Simulation summary

HfMoO5 (Pmn21), -1.2% uniaxial strain along [010] | SevenNet-l3i5+D3(BJ) (machine-learned potential) | volume 14.4 Å³/atom
PdNiSi₂ (#31), -1.2% uniaxial deformation along [010] | PBEsol | longest distance from Si to its first shell of neighbours 2.687 Å | mean transverse strain 0.389 %
Au2CdSnSe4 (I-42m) | PBEsol | density 7.213 g/cm³ | mean distance to the nearest neighbour 2.584 Å | lattice constant a 6.027 Å | lattice constant c 11.93 Å | mean distance from the Au site to its 4 nearest neighbours 2.566 Å
2H-silver indium oxide (#194), (0001) in-plane biaxial strain of -1% | PET-OMAD-S+D3(BJ) (machine-learned potential) | lowest optical phonon at the zone centre (negative if imaginary) 23.18 cm⁻¹
ScInN₂ (#166) | PBEsol | volume 12.0 Å³/atom
Ba₂OCl₂ (#65) | PBEsol | calculated smallest direct gap 3.181 eV
Ge₂SeTe (#166) | LDA | density 6.383 g/cm³ | mean distance to the nearest neighbour 2.809 Å | lattice constant a 4.020 Å | lattice constant c 19.61 Å | mean distance from the Ge site to its 6 nearest neighbours 2.840 Å
Co₅Pd (#8), ferromagnetic order | r2SCAN | density of states within about 0.2 eV of the Fermi level 0.766 states/eV per atom | spin polarisation near the Fermi level -68.09 % | largest spin moment on one atom 1.998 μB
silicon(IV) oxide (#5) | PBE | lattice constant a 7.661 Å | lattice constant b 12.05 Å | lattice constant c 4.959 Å | density 1.903 g/cm³ | mean distance to the nearest neighbour 1.627 Å | β of the conventional cell 113.7 °; vs expt.: SiO2 (amorphous, fused quartz fiber): density = 2.2 g/cm³
Ga₂TeSe (#160), -3.6% biaxial strain parallel to (0001), zero out-of-plane strain | LDA | energy relative to the unstrained cell 26.47 meV/atom | mean in-plane stress, positive in tension -4.839 GPa
altaite (lead monotelluride) | RPBE | volume 36.6 Å³/atom; vs expt.: volume = 33.61 Å³/atom (298 K, diffraction)
beta-trisilicon tetranitride (#176), (0001) in-plane biaxial strain of -1.6% | PBEsol | static dielectric constant 8.2; vs expt.: unstrained Si3N4 (P63/m): static permittivity = 7.9 (ceramic, hot-pressed, at 10 GHz)
Mg₂Bi (#225) | PW91 | volume 30.2 Å³/atom
BaLa₂ZrO₆ (#14), -2% uniaxial deformation along [010] | PBEsol | longest distance from O to its first shell of neighbours 2.549 Å | mean transverse strain 0.986 %
TiWC₂ (#123) | PBEsol | calculated band gap 0.00 eV
TiVO4 (I-4m2) | LDA | net magnetic moment 0.14 μB/atom
TiTaO₄ (#30) | HSE06 | net magnetic moment 0.17 μB/atom
Fe₃CoNi₈ (#10), (010) in-plane biaxial strain of -1.5% | MACE-MPA-0 (machine-learned potential) | energy relative to the unstrained cell 4.730 meV/atom | mean in-plane stress, positive in tension -4.688 GPa
CsPbClI2 (Pmmm) | PET-OMAD-S (machine-learned potential) | volume 42.1 Å³/atom
Sc₃InGa₂N₆ (#156), (0001) in-plane biaxial strain of -2.4% | PBEsol (remark: doubtful: two programs disagree under PBEsol) | energy relative to the unstrained cell 19.93 meV/atom
PdSi (P213), on the lattice of CoSi | PBEsol | mean distance to the nearest neighbour 2.336 Å | mean distance from the Pd site to its 13 nearest neighbours 2.516 Å
RuCuAl2 (Cmme), +2.4% uniaxial strain along [100], other dimensions held | MACE-MPA-0 (machine-learned potential) | energy relative to the unstrained cell 7.650 meV/atom | uniaxial stress, positive in tension 7.231 GPa
CaAg₄Sb₂ (#166) | MACE-MPA-0 (machine-learned potential) | bulk modulus 49 GPa
2H-barium manganese trioxide (#194), spin-paired calculation | AM05 (remark: doubtful: it includes the strain energy of another functional's geometry) | energy relative to the ferromagnetic start 416.8 meV per Mn atom
Mg4Ag3Au (Im-3m) | r2SCAN | calculated band gap 0.00 eV
LaSi2 (I4/mmm) | r2SCAN | volume 26.1 Å³/atom
Hf3Si3N8 (R3), +2.25% shear strain between [0001] and [1-100] | revPBE (remark: doubtful) | mean electron effective mass 1.01 m_e
MoSe2, sheet, +1% biaxial strain in its plane | PBEsol (remark: without LO-TO splitting) | highest zone-center phonon frequency 354 cm-1
MgTi₁₁Si₈ (#83) | PBE | density of states within about 0.4 eV of the Fermi level 0.749 states/eV per atom
NaCl-type zirconium monophosphide, P = 7.5 GPa | PBEsol (remark: without LO-TO splitting) | highest zone-center phonon frequency 363 cm-1
Pb₃ZrTi₂O₉ (#6), -1% uniaxial deformation along [010] | r2SCAN (remark: doubtful) | hole mass (harmonic mean over directions) 0.565 m_e
AlGaV₂Se₈ (#5), (001) in-plane biaxial strain of +0.75% | PBEsol | energy relative to the unstrained cell 0.417 meV/atom | mean in-plane stress, positive in tension 0.344 GPa